Computed values

DFT (PBE) gives ordered Cs0.5K0.5Br (R-3m, no. 166) a volume per atom of 44 Å³ per atom.
DFT-LDA gives GeSb2Te4 (R3m, no. 160) a volume per atom of 30 Å³ per atom.
DFT (r2SCAN) gives TiZrSrBaO6 (F-43m, no. 216) a volume per atom of 13 Å³ per atom.
rVV10 predicts that SnSeS (P2/m, no. 10) has a volume per atom of 25 Å³ per atom.
When SnNiCu2 (Fm-3m) is measured, the volume is 13.26 Å³/atom (diffraction). DFT (PBE) predicts that SnNiCu2 (Cmcm, no. 63) has a volume per atom of 14 Å³ per atom.
DFT-LDA gives NiZnSn2 (P-3m1) a volume per atom of 18 Å³ per atom.
In experiments on Cu (Fm-3m), the volume is 11.50 Å³/atom (diffraction). SCAN predicts that Cu has a volume per atom of 11 Å³ per atom.
DFT (PBE) gives HfNbC2 (P4/mmm) a volume per atom of 12 Å³ per atom.
Measurements on GeO2 (P3121) find a volume of 13.54 Å³/atom (298 K, diffraction). DFT-LDA gives α-quartz GeO2 (P3121) a volume per atom of 13 Å³ per atom.
Experiment gives PtYSb (F-43m) a volume of 23.05 Å³/atom (diffraction). r2SCAN+rVV10 predicts that half-Heusler PtYSb has a volume per atom of 24 Å³ per atom.
DFT (PBEsol) predicts that ZrSiN2F2 (Fdd2, no. 43) has a volume per atom of 12 Å³ per atom.
MACE-MPA-0 (machine-learned potential) predicts that SrCa2Hg3 (P-3m1) has a volume per atom of 29 Å³ per atom.